Computed values

| Compound | Symmetry | Method | Remark | Formation energy per atom [eV per atom] | experiment |
|---|---|---|---|---|---|
| demicheleite-(Br) (BiSBr) | - | vdW-DF-cx | - | -0.6 | formation enthalpy = -168.2 kJ/mol (powder, 298 K, decomposition pressure measurements) |
| cubic NiHoSb | F-43m, no. 216 | optB86b-vdW | - | -0.9 | - |
| AlV4S8 | F-43m | rev-vdW-DF2 | - | -1.1 | - |
| orthorhombic NbCuCs2Se4 | Fddd, no. 70 | LAK | - | -1.2 | - |
| 3R-AlCuO2 | - | DFT (LDA) | - | -2.4 | - |
| tetragonal Au2Lu | I4/mmm, no. 139 | DFT-PBEsol | - | -0.9 | - |
| Cu3Au-type Rh3Hf | - | DFT-PBE | - | -0.7 | - |
| Pb2MnO4 | P-421c | RPBE | - | -1.3 | - |
| monoclinic GdNO5H2 | P21, no. 4 | DFT-r2SCAN | - | -1.6 | - |
| orthorhombic MnBaF4 | Cmc21, no. 36 | r2SCAN+D4 | - | -3.6 | - |
| alpha-La2S3 | - | B3LYP | - | -2.5 | formation enthalpy = -1287 kJ/mol (orthorhombic) |
| perovskite YTiO3 | Pnma | DFT-PBE | - | -3.2 | - |
| CaMg2 | P63/mmc | PET-OMat (a learned potential that was trained on PBE), at its own relaxed structure and not DFT's | - | -0.1 | formation enthalpy = -40.2 kJ/mol (Laves phase, 298 K, Sn solution calorimetry) |
| orthorhombic NiLaC2 | Amm2, no. 38 | optB88-vdW | - | -0.3 | - |
| orthorhombic GdSi | Pnma, no. 62 | DFT-PBEsol | - | -0.9 | - |
| α-BeSO4 | - | SCAN | - | -2.0 | formation enthalpy = -288.05 kcal/mol (α, 298 K) |
| tetragonal ThOSe | P4/nmm, no. 129 | DFT-HSE06 | - | -3.1 | - |
| YSi2 | P6/mmm | DFT-PBEsol | - | -0.6 | - |
| β1-Ni3Si | - | revPBE | - | -0.4 | formation enthalpy = -35.5 kcal/mol (β', cubic) |
| orthorhombic Sn2SrSe4 | Fdd2, no. 43 | revPBE+D3 | it relaxed far from the starting structure | -0.8 | - |
| chalcopyrite CuTlSe2 | - | BEEF-vdW | - | -0.2 | formation enthalpy = -98 kJ/mol, or -0.254 eV per atom (at 298 K, by electromotive force measurements) |
| L21 AlNbNi2 | - | optB88-vdW | - | -0.5 | - |
| orthorhombic CaBr2 | - | DFT-r2SCAN | - | -2.3 | formation enthalpy = -682.8 kJ/mol |
| MgS | F-43m | HSEsol | - | -1.6 | MgS (Fm-3m): formation enthalpy = -346 kJ/mol (298.15 K) |